Computed values

Within GGA-PBE, NiIr [Pmmm] (3 + 3 superlattice) is found to have a DOS within ~0.4 eV of E_F of 1.469 states/eV per atom, a spin polarisation in the vicinity of the Fermi level of -11.77 %, a largest single-site spin moment (m_max) of 0.274 μ_B, a direction-averaged Drude plasma frequency of 5.209 eV and an orientationally averaged ρλ figure of merit of 6.047 10⁻¹⁶ Ω m².
MoWN₂ [P3̄m1, #164] (1:1 superlattice) was studied in PET-OMat-S (machine-learned potential), where its volume per atom equals 10.1 A^3/atom.
Pb₃CdTe₂Se₂ [Cm, #8] (1:1 superlattice) was studied in MACE-MPA-0 (machine-learned potential), where its Debye temperature from elastic constants equals 151.5 K.
A two-dimensional crystal of hafnium(IV) sulfide (2L, θ = 180°, S atop S) was studied in HSE06@PBE, where its calculated E_g^dir equals 2.911 eV.
Within GGA-PBEsol, MnCrNi2As2 [Pmm2] (1 + 1 superlattice) is found to have a formation energy from the elements of -0.18 eV atom⁻¹.
ThNCl [P4/nmm] was studied in r2SCAN+SOC, where its calculated bandgap equals 2.84 eV. In the lab, ThNCl (P4/nmm) shows a band gap of 3.79 eV (UV-vis diffuse reflectance).
A two-dimensional crystal of CdInAlS₄ (parallel-stacked bilayer with S directly above non-interfacial S) was studied in HSE06@PBE, where its calculated E_g^dir equals 1.845 eV.
Within SevenNet-0 (machine-learned potential), TaNbC₂ [P3̄m1, #164] is found to have a formation energy from the elements of -0.49 eV atom⁻¹.
marcasite-type osmium diphosphide was studied in PET-OMat-S (machine-learned potential), where its formation energy from the elements equals -0.52 eV atom⁻¹. Measurements on OsP2 (Pnnm) find a formation enthalpy of -31.5 kcal/mol (298 K).
Within HSE06@PBE, a two-dimensional crystal of WSeTe (double layer, interlayer rotation 180°, Te at the Se top site) (remark: doubtful) is found to have an electron affinity (EA) of 4.12 eV.
In₂Al₂PNSb₂ [P3m1, #156] (2:2 superlattice) was studied in SevenNet-0 (machine-learned potential), where its formation energy from the elements equals -0.09 eV atom⁻¹.
Within GGA-PBEsol, a two-dimensional crystal of tungsten(IV) sulfide (2L, θ = 180°, S-over-hollow registry) is found to have an ionization energy of 5.32 eV.
Within PBE+D3(BJ), a two-dimensional crystal of gallium monoselenide is found to have an electron affinity (EA) of 3.80 eV.
CuPt-ordered Ga₂AsSb was studied in GGA-PBEsol, where its DOS within ~0.4 eV of E_F equals 0.053 states/eV per atom.
Within PET-OMat-S (machine-learned potential), a sheet of TiSe2 (remark: doubtful: it includes the strain energy of another functional's geometry) is found to have a formation energy from the elements of -1.11 eV atom⁻¹.
Within GGA-PBEsol, Cd₂ZnS₃ [P3m1, #156] is found to have a formation energy from the elements of -0.67 eV atom⁻¹.
Nb₄AsP₃ [Cm, #8] was studied in MACE-MPA-0 (machine-learned potential), where its volume per atom equals 16.0 A^3/atom.
ZrSnSe₂S₂ [P3m1, #156] (4:4 superlattice) was studied in PBE+D3(BJ) (remark: doubtful: the gap is so narrow that the bands may be inverted), where its harmonic mean of the directional hole effective masses equals 0.260 m₀.
Within GGA-PBEsol, MgCdSi₂As₂P₂ [C2, #5] (1:1 superlattice) is found to have a formation energy from the elements of -0.25 eV atom⁻¹.
Within PBE+D3(BJ), a two-dimensional crystal of indium(II) sulfide is found to have an ionization energy of 6.42 eV.
elemental lead [Fm3̄m, #225] was studied in LAK, where its volume per atom equals 35.1 A^3/atom. As measured, Pb (Fm-3m) has a volume of 30.32 Å³/atom (diffraction).
Within GGA-PBE, RbO [Immm, #71] is found to have a calculated bandgap of 1.89 eV.
Within r²SCAN, Rb2Li2SeS [Pmm2] (3 + 3 superlattice) is found to have a mean bond length at the S site for 4-fold coordination of 2.560 angstrom.
Ga₄Sb₃P [P4̄3m, #215] was studied in PET-OMAD-S (machine-learned potential), where its volume per atom equals 26.2 A^3/atom.